Computed values

rhombohedral TbBiO$_3$ [R$\bar{3}$] | hybrid DFT (HSE06) | crystallographic density D$_x$ 8.77 g cm⁻³
cubic LiVAu$_6$ [Fm$\bar{3}$m] | DFT (r2SCAN) | shear modulus of elasticity 27 GPa | tensile modulus 76 GPa
triclinic Fe$_8$O$_9$ [P$\bar{1}$] | harmonic phonons (r2SCAN+U, with PBEsol+U's Born charges) | lowest optical phonon frequency at Γ from r2SCAN+U (negative if imaginary) 98 cm^-1 | average phonon frequency (r2SCAN+U) 306 cm^-1 | zero-point vibrational energy (ZPVE) calculated with r2SCAN+U 56.9 meV per atom | highest r2SCAN+U phonon frequency 577 cm^-1 | 1D u$_{rms}$(Fe) at 0 K (r2SCAN+U) 0.0419 Å | average force constant of iron (r²SCAN+U) 169 N/m
trigonal CaMg$_2$Sb$_2$ [P$\bar{3}$m1], temperature: 300, grain: 50 | DFT (r2SCAN) | lattice thermal conductivity along the most conductive direction at room temperature (BTE, r2SCAN) 5.63 W/m·K | average lattice thermal conductivity κ$_L$ at room temperature without isotope scattering (Boltzmann transport equation, r2SCAN) 5.47 W/m·K | four-phonon contribution to the total scattering rate of heat-carrying phonons at room temperature (BTE, r2SCAN) 7.0 % | cutoff MFP giving half of the total lattice thermal conductivity at room temperature by the BTE with the r2SCAN meta-GGA 44.1 nm | κ$_L$ along a at room temperature (BTE, r2SCAN) 5.63 W/m·K | lattice thermal conductivity along the b axis at room temperature (BTE, r2SCAN) 5.63 W/m·K [experiment: thermal conductivity 4.55 W/(m K) (polycrystal, 295 K, laser flash)]
Ca2Al3Si5 [Pm] | DFT (r2SCAN) | plasma frequency anisotropy ω$_p$,mid/ω$_p$,max along the principal axes 0.85 | α$_{sol}$ (flat surface) 55 % | visible light transmission (VLT) at 10 nm film thickness 29 % | localized surface plasmon resonance quality factor −ε$_1$/ε$_2$ at 250 nm 0.78 | spectral reflectance at 250 nm 64 % | polarization-dependent reflectance difference (250 nm) 1 points
tetragonal Ti$_5$Sn$_2$H$_8$ [P4/mmm] | DFT (r2SCAN) (remark: the magnetic order is undecided) | largest atomic magnetic moment 0.23 Bohr magnetons | magnetization 0.00 T | magnitude of the spin polarisation of the Fermi-level density of states 0.00 % | energy of the lowest non-ferromagnetic order relative to the ferromagnetic state -2 meV per magnetic atom
TbTeF [P213] | DFT (r2SCAN) | ε$_∞$ (r2SCAN) 6.62
RbLi2I2Br [Pnma] | r2SCAN+rVV10 | crystallographic density D$_x$ 3.56 g cm⁻³ | formation energy with respect to competing phases 35 meV per atom | E$_{coh}$ 2.99 eV atom⁻¹
rhombohedral MgMnO$_3$ [R$\bar{3}$], temperature: 300 | Boltzmann equation in PET-OMat, on a structure that the potential relaxed and DFT didn't | average fractional linewidth Γ/ω at room temperature from the phonon BTE with an ML potential 0.90 % | wave-like tunneling fraction of κ$_L$ at room temperature from the Boltzmann transport equation with a machine learning potential 2.00 % | four-phonon scattering fraction for heat-carrying phonons at room temperature (BTE, MLIP) 5.0 % | phonon mean free path at 50% cumulative lattice thermal conductivity at room temperature (BTE, machine-learning potential) 43.2 nm
monoclinic KVCl$_6$ [C2/c] | r2SCAN+rVV10 | pressure derivative of the average refractive index (dn/dP) 128.94 10⁻³ per GPa | largest stress-optical coefficient 159.66 per TPa | largest longitudinal-mode acousto-optic figure of merit 936.12 10⁻¹⁵ s³/kg | maximum Brillouin figure of merit n⁷p²/(ρv) 9680 10⁻⁹ m² s/kg
hexagonal ScVAl$_2$B$_8$ [P6mm] | DFT (r2SCAN) | magnetization M 0.00 μB per atom
trigonal Sc$_2$HOS(01$\bar{1}$1) surface [P3m1] | DFT (r2SCAN) | surface formation energy 0.71 J/m^2